Calculations on CoNi$_2$Ga (space group No. 123) with SCAN+rVV10 yield a density of states within about 0.4 eV of the Fermi energy of 0.580 states/eV per atom, a spin polarization near E$_F$ of -45.57 % and a largest local magnetic moment (spin contribution) of 1.757 Bohr magnetons.

With HSE06, we obtain for CsInTe2 (space group I-4m2) a lowest zone-center optical phonon frequency (negative if imaginary) of 45.35 1/cm.

With HSE06, we obtain for Ni2In-type BaF$_2$ (remark: doubtful: it includes the strain energy of another functional's geometry) a total energy relative to the CaF₂-type structure of 136.4 meV atom⁻¹.

Calculations on In$_2$AlPSb$_2$ (space group No. 119) with PBEsol yield a lowest zone-center optical phonon frequency (negative if imaginary) of 46.27 1/cm, a mean κ$_{lat}$ (T = 300 K) of 13.95 W/(m·K), a 300 K lattice thermal conductivity (LTC) transverse to the c axis of 15.95 W/(m·K), a κ$_{ph}$ ∥ c at 300 K of 9.946 W/(m·K) and an average κ$_L$ at 300 K (isotopically pure) of 14.05 W/(m·K).

Calculations on KHS (space group No. 160) with PBEsol yield a relative permittivity ε$_r$ (electronic contribution, averaged over directions) of 2.987, a zero-frequency electronic refractive index (directional average) of 1.728 and an optical anisotropy Δn (n$_e$ − n$_o$) of -0.063.

With r2SCAN, we obtain for rock-salt InN (space group No. 225) (-1.6% biaxial strain in the (110) plane) (remark: without LO-TO splitting) a highest phonon wavenumber at q = 0 (without LO–TO splitting) of 340 1/cm. Measurements on InN (F-43m) find a highest zone-centre phonon of 457 cm⁻¹ (film, Raman scattering).

With PBEsol, we obtain for CaCd$_2$ZnO$_4$ (space group No. 74) a bulk modulus B of 127 GPa.

With MACE-MPA-0 (machine-learned potential), we obtain for Cs2CdSe2 (space group Ibam) a Debye temperature (elastic) of 101.1 K.

With PBEsol, we obtain for wurtzite-stannite Ag$_2$ZnSiS$_4$ (+2% biaxial strain in the (001) plane) a lowest zone-center optical phonon frequency (negative if imaginary) of 36.17 1/cm.

Calculations on cubic ScF$_3$ with r2SCAN yield a lowest zone-center optical phonon frequency (negative if imaginary) of 133.5 1/cm, a relative permittivity ε$_r$ (electronic contribution, averaged over directions) of 2.122, a zero-frequency electronic refractive index (directional average) of 1.456 and an optical anisotropy Δn (n$_e$ − n$_o$) of 0.000. In experiments on it, the refractive index is 1.401 (at 589 nm).

With MACE-MPA-0 (machine-learned potential), we obtain for NaAlPb$_2$O$_6$ (space group No. 146) a Hill shear modulus of 56.41 GPa, a VRH Young's modulus of 142.5 GPa, an elastic stiffness constant C$_{11}$ of 189.5 GPa, an elastic stiffness constant C$_{12}$ of 80.43 GPa, an elastic stiffness constant C$_{13}$ of 50.47 GPa and an elastic stiffness constant C$_{33}$ of 168.2 GPa.

With HSE06, we obtain for BaCaAs2 (space group P-6m2) (-1% uniaxial strain along [1-100]) (remark: without LO-TO splitting) a highest phonon wavenumber at q = 0 (without LO–TO splitting) of 230 1/cm.

Calculations on InGa3Al2As6 (space group P3m1) with M05-2X yield a theoretical E$_g$ of 3.5 eV.

With HSE06, we obtain for HgSiAsH (space group No. 156) a theoretical lowest direct band-gap energy E$_{dir}$ of 2.406 eV.

Calculations on ScIr$_2$Ga (space group No. 225) with MS-B86bl yield a volume per atom of 15 Å^3/atom.

With r²SCAN+SOC, we obtain for Ba$_2$LaFeO$_6$ (space group No. 225) (remark: not the ground state) a largest local magnetic moment (spin contribution) of 2.622 Bohr magnetons and a magnitude of the largest atomic orbital magnetic moment of 0.003 Bohr magnetons.

With HSE06, we obtain for BaSrZnAs$_2$ (space group No. 36) a lowest zone-center optical phonon frequency (negative if imaginary) of 60.46 1/cm.

With LDA, we obtain for YAgNiB2C (space group I-4m2) a volume per atom of 12 Å^3/atom.

Calculations on InGa3PSbAs2 (space group Pmm2) with PET-MAD-S 1.6 (machine-learned potential) yield a bulk modulus B of 60 GPa.

With r2SCAN, we obtain for YCrF$_6$ (space group No. 148) a total magnetic moment per atom of 0.4 μ_B/atom.

Calculations on Mn$_2$FeAl$_3$ (space group No. 123) (+6.75% shear strain between [001] and [110]) with PBEsol (remark: without LO-TO splitting) yield a highest phonon wavenumber at q = 0 (without LO–TO splitting) of 401 1/cm.

Calculations on LiYC (space group No. 216) with r2SCAN yield an orientationally averaged effective hole mass (harmonic average) of 0.994 m0.

With HSE06, we obtain for B2Al4N5P (space group P3m1) a lowest zone-center optical phonon frequency (negative if imaginary) of 37.16 1/cm.

Calculations on SrLi$_2$GeS$_2$Se$_2$ (space group No. 5) with HSE06 yield a theoretical E$_g$ of 2.6 eV.

Calculations on Mg$_2$Ni$_3$PdAl$_2$ (space group No. 107) with LAK yield a density of states within about 0.4 eV of the Fermi energy of 0.458 states/eV per atom.

With r²SCAN+D3(BJ), we obtain for BaSrS2O8 (space group R-3) (on the lattice of BaSrSe2O8) (remark: without LO-TO splitting) a highest phonon wavenumber at q = 0 (without LO–TO splitting) of 1158 1/cm.

Calculations on Mg2AgGaTe4 (space group I-42m) with HSE06 yield a theoretical lowest direct band-gap energy E$_{dir}$ of 2.136 eV.

With TM, we obtain for Cs$_2$NaLiTe$_2$ (space group No. 115) a theoretical E$_g$ of 2.3 eV.

Calculations on Ga2AlB2Sb5 (space group Cm) with MACE-MPA-0 (machine-learned potential) yield a bulk modulus B of 61 GPa.

With PET-OMAD-S (machine-learned potential), we obtain for NbV2Mo (space group F-43m) an E$_f$ of 0.0 eV atom⁻¹.

Calculations on Li$_2$ZnSnSe$_2$Te$_2$ (space group No. 5) with PET-OMat-S (machine-learned potential) yield a Hill shear modulus of 14.50 GPa, a VRH Young's modulus of 37.53 GPa, a polycrystalline Poisson's ratio ν (Hill average) of 0.294, a speed of sound (longitudinal, polycrystalline) of 3.330 km s⁻¹, a v$_t$ (polycrystal) of 1.800 km s⁻¹ and a Debye temperature (elastic) of 196.2 K.

With rev-vdW-DF2, we obtain for Ag$_2$Sn$_3$ (space group No. 164) a theoretical E$_g$ of 0.0 eV.